Calculated properties

Task: estimate the an optimally tuned hybrid with spin-orbit coupling result for Mg2SeS (space group R-3m).
Answer: computed bandgap energy 3.5 eV

Task: estimate the DD-r2SCANH with spin-orbit coupling result for Mg3Nb6O11 (space group P-3m1).
Answer: computed bandgap energy 1.4 eV

Q: What does DFT-HSE06 give for ZnZrNb2O8 (space group P2/c)?
A: The computed bandgap energy is 4.9 eV.

Task: estimate the DFT-r2SCAN result for Hg2CdTe2Se (space group P3m1).
Answer: computed bandgap energy 0.0 eV

Q: What does DFT-r2SCAN give for Li3Ni2Al4 (space group P-3m1)?
A: The computed bandgap energy is 0.0 eV.

Q: What does TASK give for AgMg2AlS4 (space group I-42m)?
A: The computed bandgap energy is 4.2 eV.

Task: estimate the DFT-HSE06 result for dry ice (CO2).
Answer: computed bandgap energy 8.5 eV

Task: estimate the DFT-HSE06 result for Ba2SnTe3 (space group Pnma).
Answer: computed bandgap energy 1.0 eV

Task: estimate the DFT-r2SCAN result for Ni3P (space group I-4).
Answer: computed bandgap energy 0.0 eV
In experiments on Ni3P (I-4), the band gap is 0 eV (a metal, no gap).

Q: What does DFT-HSE06 give for RbAlF4 (space group P4/mbm)?
A: The computed bandgap energy is 9.7 eV.

Task: estimate the DFT-HSE06 result for α-CaZn2(PO4)2.
Answer: computed bandgap energy 5.8 eV

Task: estimate the G0W0 with spin-orbit coupling result for Ag2HgSiSe3S (space group Pmn2_1).
Answer: computed bandgap energy 1.3 eV

Task: estimate the DFT-HSE06 result for NaCuTe2 (space group P4/nmm).
Answer: computed bandgap energy 0.0 eV

Q: What does DD-r2SCANH with spin-orbit coupling give for ZrTiO4 (space group P2_12_12)?
A: The computed bandgap energy is 4.7 eV.
Experimentally, ZrTiO4 (alloy, Pbcn) has a band gap of 3.65 eV (diffuse reflectance at room temperature).

Task: estimate the DFT-HSE06 result for Bi7SnRu16O48 (space group Cm).
Answer: computed bandgap energy 0.7 eV

Task: estimate the DFT-r2SCAN result for Mg17TlAl11 (space group Cm).
Answer: computed bandgap energy 0.0 eV

Task: estimate the DFT-HSE06 result for Mg8Cd16Zn7MnSe32 (space group I-4).
Answer: computed bandgap energy 2.2 eV

Q: What does r2SCANh give for Mg17CdZn18Se18S18 (space group P3m1)?
A: The computed bandgap energy is 3.1 eV.

Q: What does DFT-HSE06 give for TiGe2O6 (space group P4_2/mnm)?
A: The computed bandgap energy is 3.3 eV.

Q: What does DFT-HSE06 give for Ca4TiN4 (space group P-1)?
A: The computed bandgap energy is 2.5 eV.

Q: What does r2SCANh give for Mg14FeSnSi8O32 (space group P-1)?
A: The computed bandgap energy is 2.9 eV.

Q: What does DFT-r2SCAN give for Ba2GaN (space group Cmcm)?
A: The computed bandgap energy is 0.0 eV.

Task: estimate the DFT-HSE06 result for Pb8Ti7SnO24 (space group Pm-3m).
Answer: computed bandgap energy 2.8 eV

Task: estimate the DD-r2SCANH with spin-orbit coupling result for ZnBeSi2N4 (space group I-4).
Answer: computed bandgap energy 5.6 eV

Task: estimate the HSE06+D3 result for BaCu2Te2 (space group Pnma).
Answer: computed bandgap energy 1.1 eV

Q: What does DFT-r2SCAN give for Pr3SbO7 (space group Cmcm) (remark: 4f levels left out)?
A: The computed bandgap energy is 3.6 eV.

Q: What does DFT-r2SCAN give for AuPN2 (space group I-42d)?
A: The computed bandgap energy is 0.8 eV.

Task: estimate the DFT-HSE06 result for 6H-Ba4Ta2O9 (space group P6_3/m).
Answer: computed bandgap energy 5.6 eV

Q: What does DFT-HSE06 give for Cs3CdTe3 (space group P-1)?
A: The computed bandgap energy is 1.9 eV.

Task: estimate the DFT-HSE06 result for CuPS (space group Pnma).
Answer: computed bandgap energy 0.6 eV

Task: estimate the r2SCAN+rVV10 result for Sc6Te2Se (space group Pnma).
Answer: computed bandgap energy 0.0 eV

Q: What does DD-r2SCANH with spin-orbit coupling give for smithsonite (ZnCO3) (space group R-3c)?
A: The computed bandgap energy is 7.7 eV.